Calculated properties

With HSE06@PBE, we obtain for HfO₃Sr [Cmcm] a computed energy gap of 5.71 eV. Experimentally, HfO3Sr (cubic perovskite, Pm-3m) has a band gap of 6.1 eV.
Calculations on AgInO [Pma2] (+0.8% uniaxial strain along [010]) with rev-vdW-DF2 yield a computed energy gap of 0.00 eV.
With PBE, we obtain for elpasolite AgCl₆Cs₂In a computed energy gap of 0.97 eV.
With PBE, we obtain for Mg₆O₇Zn [R3̄m] (+1.6% uniaxial strain along [0001], other dimensions held) a computed energy gap of 3.17 eV.
Calculations on In2Ga2AsSb3 [R3m] with PBEsol yield a computed energy gap of 0.00 eV.
With RPBE, we obtain for O₈SnZr₃ [Pm3̄m] a computed energy gap of 0.49 eV.
Calculations on α-CsPbI3 [Pm-3m] (at 2 GPa) with B3LYP yield a computed energy gap of 2.05 eV.
Calculations on Ga₃P₂Sb [P2/m] with LDA yield a computed energy gap of 0.00 eV. In experiments on Ga3P2Sb (alloy, F-43m), the band gap is 1.7 eV (film, spectroscopic ellipsometry).
With LDA, we obtain for antifluorite Mg2Ge [Fm-3m] a computed energy gap of 0.41 eV. In experiments on it, the band gap is 0.57 eV (0 K, indirect).
With rev-vdW-DF2, we obtain for NiPtSTe [R3m] a computed energy gap of 0.00 eV.
With vdW-DF-C09, we obtain for Ba₂CuO₆Sb₂ [I4/mmm] a computed energy gap of 0.00 eV.
Calculations on CaCo₂Mg₉ [P6/mmm] (+1.6% uniaxial strain along [1-100]) with PBEsol yield a computed energy gap of 0.00 eV.
With HSE06, we obtain for H₁₂PtRb₄Ti [P3̄m1] a computed energy gap of 2.65 eV.
With PBEsol, we obtain for CoTe [P6₃/mmc] a computed energy gap of 0.00 eV.
With PBE, we obtain for BC8 Si (+1% biaxial strain in the (001) plane) a computed energy gap of 0.00 eV. When unstrained Si (BC8, Ia-3) is measured, the band gap is 0.03 eV (direct).
Calculations on GeMgN₂ [R3̄m] with HSE06@PBE yield a computed energy gap of 3.61 eV. Measurements on GeMgN2 (Pna21) find a band gap of 4.28 eV (film, optical transmittance).